Computed values

Compound, Space group, Case, expt., Functional, Remark, Result
MgZnO2, P4/mmm, +1.6% biaxial strain in the (110) plane, -, rigid-ion Morse (force field), -, volume 9.5 Å³/atom
BAlN2, No. 160, -, -, PBEsol, -, lowest optical phonon at the zone centre (negative if imaginary) 153.2 cm⁻¹; mean lattice thermal conductivity at 300 K 45.11 W/(m K); lattice thermal conductivity across the c axis at 300 K 50.54 W/(m K); mean lattice thermal conductivity at 300 K with a single isotope of each element 45.88 W/(m K)
LiF (lithium fluoride), -, [001] axis strained uniaxially by +1%, -, PBE, -, electron effective mass 0.81 m_e
Nb, Im-3m, -3% uniaxial strain along [110], -, LDA, -, density of states within about 0.2 eV of the Fermi level 1.499 states/eV per atom; mean Fermi velocity 5.601 10⁵ m/s
NbTiMo2, No. 65, -, -, PET-OMAD-S (machine-learned potential), without LO-TO splitting, highest zone-center phonon 238 cm-1
NaAgBr2, No. 123, -, -, PBE, -, hole mass (harmonic mean over directions) 0.651 m_e; energy of mixing from AgBr and NaBr in the Fm-3m structure 0.751 meV/atom
MgO (magnesium monoxide), -, (110) plane strained biaxially by -1%, -, PET-OMat-S (machine-learned potential), -, "energy relative to the unstrained cell 2.239 meV/atom; mean in-plane stress, positive in tension -3.756 GPa"
Hf2Cd, I4/mmm, -, -, PBE, -, density of states within about 0.2 eV of the Fermi level 0.659 states/eV per atom; mean Fermi velocity 3.626 10⁵ m/s
zinc-blende CdTe, F-43m, +1.2% biaxial strain in the (001) plane, unstrained CdTe (F-43m): volume = 34.01 Å³/atom (diffraction), PBE, -, volume 36.6 Å³/atom
cubic tripotassium antimonide, No. 225, -, -, PBEsol, -, Poisson's ratio (Hill average) 0.281
B11 ZrAg, No. 129, -, volume = 19.85 Å³/atom (diffraction), EAM (force field), doubtful: it relaxed to a cell whose proportions differ from the given one's by over 8%, volume 20.4 Å³/atom
HfTiNi2Sn2, P-4m2, -, -, SCAN, doubtful: it includes the strain energy of another functional's geometry, energy of mixing from HfNiSn and TiNiSn in the F-43m structure 10.02 meV/atom
B2NP, No. 115, (001) plane strained biaxially by -0.5%, -, LDA, -, hole mass (harmonic mean over directions) 0.310 m_e
NaCl-type strontium monoxide, -, (001) plane strained biaxially by +0.75%, "unstrained SrO (Fm-3m): volume = 17.19 Å³/atom (298 K, diffraction)", PBEsol, -, volume 17.0 Å³/atom
ZrVC2, No. 123, -, -, PBEsol, -, theoretical band gap 0.00 eV
rock-salt TiC, Fm-3m, -, volume = 10.13 Å³/atom (diffraction), MEAM (force field), -, volume 10.8 Å³/atom
ordered Ga0.5Al0.5P, No. 115, "(001) plane strained biaxially by +2%, remaining dimensions unchanged", -, PBEsol, doubtful, "mean in-plane stress, positive in tension 3.587 GPa"
MoNbAlC, P-6m2, -, -, PBEsol, -, resistivity at 300 K 20.5 μΩ cm
Cr3Si-type Nb3Sb, -, [001] axis strained uniaxially by -3.6%, -, PBE, -, "energy relative to the unstrained cell 21.60 meV/atom; uniaxial stress, positive in tension -10.63 GPa"
SrGaSnH, No. 156, -, volume = 22.59 Å³/atom (diffraction), LAK, -, volume 23.3 Å³/atom
ordered Mo0.75W0.25, No. 225, -, -, PBEsol, -, density of states within about 0.4 eV of the Fermi level 0.586 states/eV per atom; shear modulus (Hill average) 134.8 GPa; Young's modulus (Hill average) 350.4 GPa; highest zone-centre vibration of the computed cell 228.6 cm⁻¹; energy of mixing from Mo and W in the Im-3m structure -4.632 meV/atom; Poisson's ratio (Hill average) 0.300
IrCuGa2, No. 123, -, -, PBEsol, -, "resistivity times mean free path, ρλ (in the basal plane) 19.05 10⁻¹⁶ Ω m²; resistivity times mean free path, ρλ (along c) 8.867 10⁻¹⁶ Ω m²"
AlB2N2P, No. 119, -, -, PBE, -, electron effective mass 0.36 m_e
ordered K0.25Li0.75Br, No. 221, -, -, PBE+D3, -, transverse speed of sound in a polycrystal 2.097 km/s; elastic Debye temperature 236.4 K
β-lithium aluminide, No. 227, [110] axis strained uniaxially by -1%, -, PBEsol, -, electron-phonon coupling constant λ 0.273; electrons' mean free path at 300 K 12.27 nm
rock-salt ScS, Fm-3m, at 8 GPa, ScS (Fm-3m) at ambient pressure: volume = 17.23 Å³/atom (diffraction), PBEsol, -, volume 16.0 Å³/atom
AgCuGa, No. 156, -, -, PBEsol, -, theoretical band gap 0.00 eV
ScPd3, Pm-3m, on the lattice of TiPd3, -, PBEsol, -, density of states within about 0.2 eV of the Fermi level 0.684 states/eV per atom; mean Fermi velocity 3.722 10⁵ m/s
VZrCSi, No. 123, at the lattice parameters of HfZrCSi, -, PBEsol, -, mean distance to the nearest neighbour 2.496 Å; mean distance from the V site to its 6 nearest neighbours 2.501 Å
AgCuAl, No. 156, -, -, PBEsol, -, resistivity at 300 K 6.7 μΩ cm
AuAg2Sb, No. 164, -, -, PET-MAD-S 1.6 (machine-learned potential), -, volume 20.0 Å³/atom
Rb (elemental rubidium), No. 229, P = 6 GPa, "Rb (Im-3m) at ambient pressure: band gap = 0 eV (a metal, no gap)", AM05, -, theoretical band gap 0.00 eV